Ni2AuCuSn4 (P2/m), Co substituting for Ni (next to 2 Cu and 6 Sn), 1 in 8 by GGA-PBEsol => a-axis lattice constant 5.158 Å, length of lattice vector b 4.069 Å, lattice constant c 7.001 Å, average nearest-neighbor distance at the 8-coordinate dopant site 2.565 Å, volumetric strain based on volume per atom -0.209 %
GeBiSbS4 (R3m, no. 160), point defect Sn_Sb, 1 out of 4 by rev-vdW-DF2 => a-axis lattice constant 3.897 Å, lattice constant c 37.87 Å, average nearest-neighbor distance at the 6-coordinate dopant site 2.852 Å, volumetric strain based on volume per atom -0.370 %
Sc3InN4 (C2/m), Sn substituting for In, 1 in 6 by GGA-PBE => a-axis lattice constant 14.05 Å, length of lattice vector b 3.230 Å, lattice constant c 10.65 Å, average nearest-neighbor distance at the 6-coordinate dopant site 2.256 Å, volumetric strain based on volume per atom -0.276 %
CuZn (R-3m) by GGA-PBEsol => a-axis lattice constant 4.115 Å, lattice constant c 5.061 Å, theoretical density 8.654 g/cm³, avg. NN distance r_NN 2.521 Å, average distance from Zn to its 8 nearest neighbors 2.523 Å; vs expt.: CuZn (zhanghengite, Pm-3m): density 8.32 g/cm³ (calculated from X-ray cell)
Ga8AuSb (C2, no. 5) by GGA-PBE => a-axis lattice constant 6.196 Å, length of lattice vector b 10.86 Å, lattice constant c 6.113 Å
ZnSe by GGA-PBE => a-axis lattice constant 5.727 Å, theoretical density 5.105 g/cm³, avg. NN distance r_NN 2.480 Å, closest atom–atom distance 2.480 Å; vs expt.: a = 5.669 Å (300 K), density 5.264 g/cm³ (cubic, single crystal, 300 K)
Th3Au4 (R-3) by r²SCAN => a-axis lattice constant 13.80 Å, lattice constant c 6.289 Å
BP (I-4m2, no. 119), at a (001) biaxial strain of +1.6% by GGA-PBE => a-axis lattice constant 3.266 Å, lattice constant c 4.519 Å
LiGe2N3 (Cmc21, no. 36), point defect In_Ge, 1 out of 12 by r²SCAN => a-axis lattice constant 9.634 Å, length of lattice vector b 5.569 Å, lattice constant c 5.090 Å, average nearest-neighbor distance at the 4-coordinate dopant site 2.090 Å, volumetric strain based on volume per atom 2.881 %
SiSn (Pmm2, no. 25), point defect As_Sn (site 3 of 4), 25% As-doped by GGA-PBE => a-axis lattice constant 4.196 Å, length of lattice vector b 4.408 Å, lattice constant c 11.55 Å, average nearest-neighbor distance at the 4-coordinate dopant site 2.583 Å, volumetric strain based on volume per atom -4.149 %
L10 CuNi, point defect Au_Cu, 1 out of 16 by GGA-PBEsol => a-axis lattice constant 2.481 Å, lattice constant c 3.564 Å, average nearest-neighbor distance at the 12-coordinate dopant site 2.551 Å, volumetric strain based on volume per atom 1.828 %
AlTaB4 (Pmmm, no. 47) by GGA-PBE => a-axis lattice constant 3.035 Å, length of lattice vector b 3.322 Å, lattice constant c 5.275 Å
ZnK4P2 (R-3m, no. 166) by r²SCAN => a-axis lattice constant 5.631 Å, lattice constant c 26.10 Å; vs expt.: a = 5.664, c = 26.101 Å (diffraction)
MnP-type NiSi (Pnma, no. 62), point defect Al_Si, 1 out of 16 by GGA-PBE => a-axis lattice constant 5.213 Å, length of lattice vector b 3.335 Å, lattice constant c 5.653 Å, average nearest-neighbor distance at the 8-coordinate dopant site 2.495 Å, volumetric strain based on volume per atom 0.563 %
CoSi2 (R-3m), under -2.25% of biaxial strain in the (111) plane by GGA-PBEsol => a-axis lattice constant 3.672 Å, lattice constant c 9.392 Å
Ti3HfO8 (C2/m, no. 12), point defect Ga_Ti (site 2 of 2), 16.7% Ga-doped by GGA-PBEsol => a-axis lattice constant 9.282 Å, length of lattice vector b 6.028 Å, lattice constant c 4.658 Å, average nearest-neighbor distance at the 6-coordinate dopant site 1.997 Å, volumetric strain based on volume per atom 0.227 %